Simulation summary

Formula, Space group, System, Functional, Remark, Result, lab value
Sr2ZrNbO6, No. 123, -, PBE, -, average volume per atom 14.0 A^3/atom, -
CdSnMgO3, No. 25, -, r2SCAN, -, ΔHf -1.66 eV atom⁻¹, -
alpha-SnSe, Pnma, -, rev-vdW-DF2, -, average volume per atom 27.4 A^3/atom, SnSe (Fm-3m): volume = 27.27 Å³/atom (diffraction)
CrNb3C2N2, P-6m2, -, PBE, not the ground state, density ρ 7.556 g/cm³; average nearest-neighbour interatomic distance 2.170 Å; lattice constant a 3.023 Å; length of lattice vector c 10.63 Å; mean distance between the chromium site and the 6 closest atoms 2.128 Å, -
half-Heusler NiMnSb, F-43m, +1.2% uniaxial strain along [001], PBEsol, -, density of states N(E) averaged over approximately EF ± 0.2 eV 0.246 states/eV per atom; ⟨vF⟩ 8.012 10⁵ m/s; spin polarisation of the electronic states near the Fermi level 93.60 %; highest spin moment of any atom 3.526 Bohr magnetons; energy relative to the unstrained structure 0.874 meV atom⁻¹; uniaxial stress (tension positive) 1.481 GPa, "unstrained NiMnSb (F-43m): ordered moment = 3.85 μB (for Mn, XMCD sum rules)"
WMo, No. 65, shear strain of +1.5% between the [100] and [001] directions, EAM (force field), -, energy relative to the unstrained structure 1.480 meV atom⁻¹; shearing stress (τ) 1.996 GPa, -
In3GaSe3S, No. 156, +1.6% biaxial strain parallel to (0001), PBE+D3(BJ), -, lattice constant a 3.989 Å; length of lattice vector c 16.11 Å; density ρ 5.108 g/cm³; average nearest-neighbour interatomic distance 2.602 Å; minimum distance from S to its nearest neighbors 2.560 Å; longest S–neighbour distance in the first coordination sphere 2.560 Å, -
Co5Cu3, P-6m2, -, EAM (force field), -, lowest optical phonon frequency at Γ (imaginary shown as negative) 44.84 1/cm, -